First-principles data

SiS2 in P21/c, on the lattice of GeS2
functional: TPSS
computed min. direct gap: 2.999 eV

BaB2O4 in R3c, -2% uniaxial strain along [0001]
functional: DFT (PBEsol)
computed min. direct gap: 5.011 eV

C28H26Si2 in P-1
functional: M08-SO
computed min. direct gap: 3.857 eV

Cs2NbO3F in I4mm, on the lattice of Rb2NbO3F
functional: DFT (r2SCAN)
computed min. direct gap: 2.933 eV

Cu3PSSe3 in Cm
functional: hybrid DFT (HSE06)
computed min. direct gap: 1.554 eV
hole eff. mass (directional harmonic avg.): 0.372 m_0

CBr4 (carbon tetrabromide) in I-42m, at 1 GPa
functional: HSE06+D3
computed min. direct gap: 4.095 eV
hole eff. mass (directional harmonic avg.): 1.407 m_0

LaSc3O6 in Imm2, +1% biaxial strain in the (010) plane
functional: AM05
computed min. direct gap: 3.480 eV

Li3VO4 in P2/c, -3% uniaxial strain along [010]
functional: GLLB-SC
computed min. direct gap: 3.964 eV
measured: unstrained Li3VO4 (Pmn21): optical gap 3.87 eV (single crystal, UV-visible transmission edge)

Mg2CdAs2O8 in P-1, on the lattice of Mg2CuAs2O8
functional: AM05
computed min. direct gap: 2.849 eV

Cl (chlorine) in Cmce, at 6 GPa
functional: evGW0@r2SCAN
computed min. direct gap: 5.561 eV

B3N2As in R32, -2.25% biaxial strain in the (0001) plane
functional: rVV10
computed min. direct gap: 1.534 eV

β-silicon carbide, +2% biaxial strain in the (111) plane
functional: DFT (PBEsol)
computed min. direct gap: 4.265 eV
measured: unstrained SiC (3C, F-43m): smallest direct gap 6.0 eV (298 K)

B2Al2NP3 in P3m1
functional: HSE12s
computed min. direct gap: 0.440 eV

Bi2WO6 (bismuth tungstate) in C2/m, -4.5% uniaxial strain along [010], other dimensions held
functional: GW (G0W0@r2SCAN)
computed min. direct gap: 3.391 eV

C2H8ClNOSi in P-1
functional: evGW0@PBEsol
computed min. direct gap: 8.388 eV

Sr2FeCuO4 in C2/m
functional: AK13
computed min. direct gap: 1.460 eV

Sc4SiGeO10 in I-4m2
functional: DFT (r2SCAN)
computed min. direct gap: 3.369 eV

cubic antiperovskite Ca3GeO in Pm-3m
functional: LAK
computed min. direct gap: 0.267 eV
measured: Ca3GeO (Imma): band gap 0.8 eV (powder, diffuse reflectance)

InGaB2As4 in P1, on the lattice of InGaB2P4
functional: DFT (r2SCAN)
computed min. direct gap: 0.481 eV

SrScAgTe3 in C2/m
functional: DFT (r2SCAN)
computed min. direct gap: 0.613 eV

C5H13Cl3N2Cd in P21
functional: HLE17
computed min. direct gap: 5.455 eV

cubic calcium stannate
functional: DD-RSH-CAM
computed min. direct gap: 6.194 eV

MgScNO in Pbcm, at 4.5 GPa
functional: TASK
computed min. direct gap: 2.386 eV

Zn3Cd3SSe5 in P3m1
functional: hybrid DFT (HSE06)
computed min. direct gap: 1.648 eV

CaIn2O4 (calcium indate) in I4/mmm
functional: r2SCAN+D3(BJ)
computed min. direct gap: 1.378 eV
measured: CaIn2O4 (orthorhombic, Pnma): band gap 3.88 eV (powder, diffuse reflectance)

kesterite-type Cu2HgSnSe4
functional: HSE12s
computed min. direct gap: 0.418 eV
measured: Cu2HgSnSe4 (stannite, I-42m): band gap 0.17 eV (300 K, direct)

In4Ga2Te3Se3 in P3m1, at 8 GPa
functional: DFT (LDA)
computed min. direct gap: 0.540 eV

Hf6N6TeS2 in P-31m
functional: HSEsol
computed min. direct gap: 1.291 eV

Pb4Mg2Se5Te in P-3m1
functional: B3LYP
computed min. direct gap: 1.495 eV

InGa7Se7S in P3m1, +2% biaxial strain in the (0001) plane
functional: r2SCAN+D3(BJ)
computed min. direct gap: 0.892 eV

TiO2 (titanium dioxide) in P42/mnm, on the lattice of NbO2
functional: LAK
computed min. direct gap: 2.594 eV
measured: unstrained TiO2 (rutile, P42/mnm): smallest direct gap 3.2 eV

Mo4SeTe7 in P3m1, -2.4% biaxial strain in the (0001) plane
functional: DFT (LDA)
computed min. direct gap: 0.869 eV